First-principles data

ordered Ga1.5Al0.5O3 (Cm, No. 8), +1% biaxial strain parallel to (100) / PBE0@PBE / calculated band gap 4.81 eV [lab value: Ga1.5Al0.5O3 (alloy, monoclinic beta, C2/m): band gap 5.15 eV (film, XPS energy loss onset)]
2H-AuAlO2 / SevenNet-0 (machine-learned potential) / volume 11.5 Å³/atom
In3AlB2N6 (Cm), at 10 GPa / r²SCAN / longest distance from N to its first shell of neighbours 1.822 Å / change in volume -5.236 %
Cs4ZrSnI12 (R-3m, No. 166), (11-20) plane strained biaxially by +2.25%, remaining dimensions unchanged / GGA-PBE / electron effective mass 0.53 m_e
VFe2Co (P4/mmm, No. 123) / GGA-PBE (remark: doubtful) / magnetic moment 1.09 μB/atom
4H-SiC (P63mc), +2.4% shear strain between [11-20] and [1-100] / GGA-PBEsol (remark: without LO-TO splitting) / highest zone-center phonon 906 cm-1 [lab value: unstrained SiC (3-layer polytype, F-43m): highest zone-centre phonon 795 cm⁻¹ (Raman)]
Pr2CuO4 (I4/mmm, No. 139), -3% [100] uniaxial strain / GGA-PBEsol / lattice constant c 11.77 Å / density 7.662 g/cm³ / mean distance to the nearest neighbour 2.132 Å / shortest distance from Pr to its first shell of neighbours 2.287 Å / longest distance from Pr to its first shell of neighbours 2.617 Å / mean transverse strain 1.082 % [lab value: unstrained Pr2CuO4 (I4/mmm): a = 3.961, c = 12.22 Å (298 K, powder XRD)]
TaNb2C3 (Immm, No. 71) / LDA / lattice constant a 3.127 Å / lattice constant b 4.422 Å / lattice constant c 9.385 Å / density 10.31 g/cm³ / mean distance to the nearest neighbour 2.204 Å / shortest distance from Ta to its first shell of neighbours 2.197 Å
Sr5Al9 (R-3m, No. 166), -2% biaxial strain parallel to (0001) / PET-OMAD-S (machine-learned potential) / volume 23.8 Å³/atom [lab value: unstrained Sr5Al9 (R-3m): volume 25.47 Å³/atom (diffraction)]
Na5LiSe6 (P-62m, No. 189), under an applied pressure of 3 GPa / GGA-PBEsol / volume 22.1 Å³/atom
Li3LaBi2 (P-3m1), +2% biaxial strain in the (0001) plane / GGA-PBEsol / lattice constant a 4.780 Å / lattice constant c 7.376 Å / density 6.571 g/cm³ / mean distance to the nearest neighbour 2.953 Å / shortest distance from La to its first shell of neighbours 3.328 Å / longest distance from La to its first shell of neighbours 3.787 Å [lab value: unstrained Li3LaBi2 (P-3m1): a = 4.701, c = 7.543 Å (200 K, diffraction)]
AuCdGa4 (Pmn21, No. 31) / revTPSS (remark: doubtful: the average over energy may be far from the value at the Fermi level itself, and can even change the other way) / density of states within about 0.4 eV of the Fermi level 0.323 states/eV per atom